r2SCAN meta-GGA predicts that scheelite-type yttrium vanadate (remark: doubtful) has an average electron effective mass of 3.17 m_e.
AM05+SOC predicts that Mn$_{2}$Co$_{3}$Ge (No. 164) has an electronic density of states near the Fermi level (within about 0.2 eV) of 0.349 states/eV per atom, a largest atomic spin magnetic moment of 2.893 μB and a maximum absolute local orbital moment of 0.033 μB.
HISS predicts that CuAu-I-type PtMn (+0.75% strain applied along the [100] axis) has a net spin moment of 0.00 Bohr magnetons per atom.
r2SCAN meta-GGA gives Co$_{4}$Pd$_{5}$ (No. 139) an electronic density of states near the Fermi level (within about 0.2 eV) of 0.717 states/eV per atom, a spin polarization ratio near the Fermi energy of -51.77 % and a largest atomic spin magnetic moment of 2.089 μB.
HSE06 hybrid DFT predicts that Na$_{4}$ZnP$_{2}$ (No. 166) has a calculated smallest direct gap of 1.751 eV.
r2SCAN meta-GGA gives GaAl$_{4}$N$_{2}$As$_{3}$ (No. 119) (pressure: 12 GPa) a ΔV/V of -9.288 %.
Experimentally, AlGa2N3 (alloy, P63mc) has a band gap of 4.09 eV (film, photoluminescence peak). DFT (PBEsol) gives AlGa$_{2}$N$_{3}$ (No. 36) a calculated bandgap energy of 2.66 eV.
r2SCAN meta-GGA predicts that Ca$_{2}$PbBiO$_{6}$ (No. 146) (-1.5% biaxial strain parallel to (10$\bar{1}$0), zero out-of-plane strain) has a mean nearest-neighbor separation of 2.184 Å, a shortest Pb–neighbor distance in the first coordination shell of 2.148 Å and a longest Pb bond length in the first coordination shell of 2.257 Å.
HSE06 hybrid DFT gives Pb$_{3}$ZnSSe$_{3}$ (No. 38) (pressure: 0.5 GPa) a longest Pb bond length in the first coordination shell of 3.341 Å and a ΔV/V of -1.626 %.
LAK gives PbIn2Se2Te2 (I-4m2) (remark: doubtful: the gap is so narrow that the bands may be crossed or inverted) a calculated smallest direct gap of 0.532 eV.
PET-OMAD-S (machine-learned potential) gives ordered PbSnSe$_{1.5}$Te$_{0.5}$ (No. 99) a minimum optical phonon frequency ω$_{min}$ at the Γ point (imaginary modes negative) of -52.23 cm^-1.
BEEF-vdW predicts that ordered CaCd$_{0.5}$Zn$_{0.5}$Se$_{2}$ (No. 42) has a calculated bandgap energy of 1.59 eV.
DFT (PBEsol) gives CuBiO$_{2}$ (No. 11) (-2.25% biaxial strain parallel to (001), zero out-of-plane strain) a minimum optical phonon frequency ω$_{min}$ at the Γ point (imaginary modes negative) of 71.54 cm^-1.
SCAN+rVV10 predicts that HoLa$_{2}$O$_{4}$Cl (No. 123) has a mean atomic volume of 17.8 A^3/atom.
mBJ gives calcium dicarbide (No. 139) (+4.5% biaxial strain parallel to (001), zero out-of-plane strain) a calculated bandgap energy of 2.93 eV.
r2SCAN meta-GGA predicts that Na2LiCu3C6 (R32) (on the lattice of Na2LiAu3C6) has an average electron effective mass of 0.45 m_e.
WC gives MnNi5Ga4 (P4/mmm) (at 20 GPa) a net spin moment of 0.41 Bohr magnetons per atom.
GLLB-SC gives GaAl6NAs6 (Cm) (-1.2% uniaxial strain along [100]) a calculated smallest direct gap of 1.373 eV.
r2SCAN meta-GGA predicts that CaAuO$_{2}$ (No. 65) (constrained to the SrAuO$_{2}$ lattice) has a mean Ca-site bond distance (CN = 6) of 2.550 Å.
r2SCAN meta-GGA predicts that Ta$_{4}$W (No. 87) has an electronic density of states near the Fermi level (within about 0.2 eV) of 0.998 states/eV per atom.
r2SCAN meta-GGA gives Be$_{2}$SnPbAs$_{4}$ (No. 82) (pressure: 1 GPa) a mean atomic volume of 22.5 A^3/atom.
HSE06 hybrid DFT predicts that ordered AlAs$_{0.25}$Sb$_{0.75}$ (No. 38) has a total energy with respect to the I$\bar{4}$2m-ordered phase of 13.39 meV/atom.
HSE06 hybrid DFT predicts that hexagonal SrNiO3 (P63/mmc) (+2.4% biaxial strain in the (11-20) plane) has a strain perpendicular to the (11$\bar{2}$0) plane of -1.160 %.
HSE06 hybrid DFT gives Eu$_{2}$H$_{3}$Cl (No. 164) a formation enthalpy of -1.15 eV/atom.